compound	space group	case	functional	result	measured
diniobium pentoxide (Nb2O5)	Pmmn, no. 59	(010) facet, 6.4-Å-thick slab	r²SCAN	average distance from each atom to its closest neighbor 1.866 Å; z_max − z_min of the slab's atomic positions 4.596 Å; minimum interatomic distance 1.810 Å	-
TaSi3C4	P3m1	(11-20) surface, 6.3 Å film	PET-OMat-S (machine-learned potential)	surface energy per unit area 2.11 J m-2	-
gallium(III) antimonide (GaSb)	I-4m2, no. 119	-	PBE+D3(BJ)-ATM	atomic volume 28.9 Å³ per atom	-
demicheleite-(I) (bismuth thioiodide)	-	(010) facet, 8.4-Å-thick slab	r²SCAN	computed direct band gap 2.434 eV	bulk BiSI (Pnma): smallest direct gap = 1.63 eV (room-temperature photoluminescence peak)
InAlNSb	P3m1	neutral Sb-on-Al antisite, 36-atom cell	LDA	N(E) within ~0.4 eV of E_F 0.272 states/eV per atom	-
HfSnO4	Cmmm, no. 65	-	GGA-PBE	atomic volume 12.7 Å³ per atom	-
tantalum(IV) selenide (TaSe2)	P6_3/mmc, no. 194	2D slab, 5L	PBE+D3(BJ)	average distance from each atom to its closest neighbor 2.595 Å; height difference Δz between the highest and lowest atoms 28.78 Å; mean interlayer d-spacing 6.352 Å	-
Si4CGe3	P1, no. 1	N atom occupying a C lattice site (N_C), 1 in every 4 substituted	r²SCAN	N(E) within ~0.4 eV of E_F 0.115 states/eV per atom	-
zinc-blende gallium mononitride	F-43m, no. 216	neutral interstitial N (N_i), cell size N_atoms = 32	GGA-PBE	maximum host-atom displacement 0.646 Å	-
MgZnSSe (11-20)	P3m1, no. 156	6.1-Å-thick slab	GGA-PBE	computed direct band gap 2.664 eV	-
PbSnSSe (11-20)	R3m, no. 160	4.3-Å-thick slab	PBE0@PBE	computed direct band gap 2.776 eV	-
Ni3Sn4	C2/m	-	optB88-vdW	ΔE_f -0.12 eV per atom	formation enthalpy = -168 kJ/mol (298 K)
MgZnO2	P-6m2, no. 187	-	GGA-PBEsol	computed largest energy gap near the Fermi level 1.163 eV; computed HOMO-LUMO gap 1.163 eV	MgZnO2 (alloy, P63mc): band gap = 4.5 eV (film)
H2FeSO5	C2/c, no. 15	-	LDA	highest spin magnetic moment among all atomic sites 3.553 μB	-
BeOs2Si	-	(110) film, about 8 Å thick (on the ordered crystal's own axes)	GGA-PBE	work function 4.96 eV	-
Pt4GeSi (010)	C2/m, no. 12	8.0-Å-thick slab	GGA-PBEsol	work function 4.99 eV	-